First-principles data

ordered Sb2Se0.5Te2.5 (R-3m) by optB88-vdW (remark: doubtful: the gap is so narrow that the bands may be crossed or inverted) → computed band gap Eg 0.1 eV
Ta2V2Si4Sb3P (I4mm) by HISS → computed band gap Eg 0.0 eV
ZrS2 (P63mc), +3% uniaxial strain along [11-20], other dimensions held by LDA → computed band gap Eg 1.0 eV [observed: unstrained ZrS2 (1T, P-3m1): band gap = 1.7 eV]
Be3SO2 (Cmc2_1) by HSE06 → computed band gap Eg 6.6 eV
PdSe (P4_2/mmc) by vdW-DF2 → computed band gap Eg 0.0 eV [observed: PdSe (B34, P42/m): band gap = 0.2 eV (polycrystal, thermal gap, n-type)]
ordered Si0.5Ge0.5 (P-3m1), +1.5% biaxial strain in (0001), no Poisson relaxation by TPSS (remark: doubtful: the gap is so narrow that the bands may be crossed or inverted) → computed band gap Eg 0.0 eV [observed: Si0.5Ge0.5 (alloy, amorphous): optical gap = 1.45 eV (film, hydrogenated a-Si,Ge:H, about 50 at.% Ge, glow discharge, Tauc plot)]
Ta4Cr3 (P6/mmm), +2.4% uniaxial strain along [0001] by HSE06 → computed band gap Eg 0.0 eV
CoSi2 (I4/mcm), 4.5 GPa by SCAN+rVV10 → computed band gap Eg 0.0 eV
Mg2SrS3 (P-3m1) by B1WC → computed band gap Eg 3.5 eV
K5AgO2Po (P4/mmm) by HSE06 → computed band gap Eg 2.4 eV
LaYMo2N6 (Amm2), -1.5% equibiaxial strain in (010) by mBEEF → computed band gap Eg 1.0 eV
MnTiF6 (R-3), on the lattice of MnNiF6 by HSE06 → computed band gap Eg 3.8 eV
Pb3CaTe4 (Cmmm) by GW (G0W0 from r2SCAN) → computed band gap Eg 1.3 eV
HgCd3SeTe3 (P3m1) by B1WC → computed band gap Eg 0.8 eV
La2O2Se (P-3m1), 1 GPa by HSEsol → computed band gap Eg 3.3 eV
hexagonal ZrO (P-62m), strained +1.8% in shear between [0001] and [1-100] by HSE06 → computed band gap Eg 0.0 eV